Compound & Space group & experimental value & Functional & Result \\
\hline
Pd12InBi3 & P4/mmm & - & r2SCAN & σ_abs/V for a small spherical nanoparticle in water at λ = 400–700 nm 13 μm²/μm³; σ_abs/V for a small spherical nanoparticle in water at λ = 700–1350 nm 3.1 μm²/μm³ \\
zirconium rhodium carbide Zr4RhC2 & Cmcm & - & r2SCAN & ρλ product along the least favorable axis 45.2 ×10⁻¹⁶ Ω m² \\
ThAu2Si2 & I4/mmm & - & r2SCAN & Th 6d partial density of states at the Fermi level per eV per Th atom 0.36; Th 5f partial density of states at the Fermi level per eV per Th atom 0.38; Au 5d partial density of states at the Fermi level per eV per Au atom 0.065; Si 3p partial density of states at the Fermi level per eV per Si atom 0.17 \\
hafnium tantalum niobium germanide Hf2TaNbGe2 & Immm & - & r2SCAN & imaginary part of the interband dielectric function at 0.5 eV 34; imaginary part of the interband dielectric function at 0.75 eV 32; imaginary part of the interband dielectric function at 1 eV 31; imaginary part of the interband dielectric function at 1.25 eV 30; imaginary part of the interband dielectric function at 1.5 eV 25; imaginary part of the interband dielectric function at 2 eV 21 \\
RhIr4Al5 intermetallic & P4/mmm & - & r2SCAN & B0 245 GPa \\
Sc4NiCu2Al intermetallic & R-3m & - & r2SCAN & NN Sc–Ni separation 2.64 Å; NN Sc–Cu separation 2.72 Å; NN Sc–Al separation 2.88 Å \\
Sc2CrZrS6 & R3 & - & r2SCAN & magnetic moment on the chromium atom 3.24 μ_B; magnetic moment on the zirconium atom 0.17 μ_B \\
RbMnBr2Cl & R-3m & - & HSE06 & calculated band gap Eg 4.64 eV \\
C16H14NPS2 & Pc & - & r²SCAN+rVV10 & me* 14.00 m₀ \\
Ca2Ni3RhAs4 & P-4m2 & - & r2SCAN & ΔHf -0.75 eV atom⁻¹ \\
tin oxide Sn3O4 & P21/c & Sn3O4 (P21/c): band gap 2.61 eV (nanostructure, diffuse reflectance) & GW (G0W0 from r²SCAN) & calculated smallest direct gap 3.29 eV; quasiparticle weight at the valence band maximum 0.78; renormalisation factor Z at the conduction-band minimum 0.80; calculated Eg (with SOC) 3.05 eV; calculated min. direct gap (incl. SOC) 3.29 eV \\
CsCl-type MgRh & Pm-3m & volume 14.88 Å³/atom (diffraction) & r2SCAN & mean atomic volume 14.8 A^3/atom \\
NpH2Cl8 & C2/m & - & r²SCAN+rVV10 & magnetic moment on the neptunium atom 1.37 μ_B \\
calcium tin sulfide CaSn2S4 & Pnma & - & r²SCAN+rVV10 shifted to the HSE06 gap & calculated onset–gap separation (E_onset − E_gap) 0.23 eV; direct optical absorption onset E_onset at 10 μm⁻¹ 2.43 eV; direct absorption coefficient at 589 nm 0.00 per μm; η_max of an ideal 0.5 μm thick solar cell (direct transitions only) 15.7 % \\
MnFeCo2 intermetallic & P4/mmm & - & r2SCAN & average Bader volume per Mn atom 10.9 Å³; average Bader volume per Fe atom 10.8 Å³; average Bader volume per Co atom 12.3 Å³ \\
inverse spinel Ni2FeS4 & Imma & - & r2SCAN & Curie point Tc 286 K; T_MFA 405 K; Weiss temperature 405 K; spin-wave bandwidth 268 meV \\
potassium lead telluride K8PbTe6 & I-42m & - & r²SCAN+rVV10 & reflectivity at 450 nm 24 %; reflectivity at 550 nm 20 %; reflectivity at 633 nm 14 %; reflectivity at 650 nm 14 % \\
iron cobalt indium nitride Fe2CoInN & P4/mmm & - & r2SCAN & Re(ε) at 633 nm 5.6; imaginary permittivity ε″ at 633 nm 16 \\
cesium gadolinium copper telluride CsGd2CuTe4 & C2/m & - & r²SCAN+rVV10 & mean atomic volume 34.3 A^3/atom \\
Ti2TaBi intermetallic & P4/mmm & - & r2SCAN & σ_abs/V for a small spherical nanoparticle in water at λ = 400–700 nm 12 μm²/μm³; σ_abs/V for a small spherical nanoparticle in water at λ = 700–1350 nm 4.2 μm²/μm³ \\
Sr8Ca & I4/mmm & - & r2SCAN & electric field gradient (EFG) Vzz at calcium nuclei 0.07 ×10²¹ V/m²; (Vxx − Vyy)/Vzz at the Ca site 0.00; unsigned quadrupole coupling constant (QCC) of Ca 0.072 MHz; highest nuclear quadrupole resonance frequency of calcium 0.015 MHz \\
La5Pt intermetallic & Cm & - & r2SCAN & ΔHf -0.39 eV atom⁻¹ \\
Ba3Pd3Cu & C2/m & - & r2SCAN & density of states at the Fermi level 0.32 per eV per atom \\
Ta4AuC2P & P-6m2 & - & r2SCAN & shear modulus 123 GPa; Young's modulus 316 GPa; Poisson ratio (ν) 0.28; ρ 14.3 g/cc; bulk modulus −V(∂P/∂V) 240 GPa; universal anisotropy 0.02 \\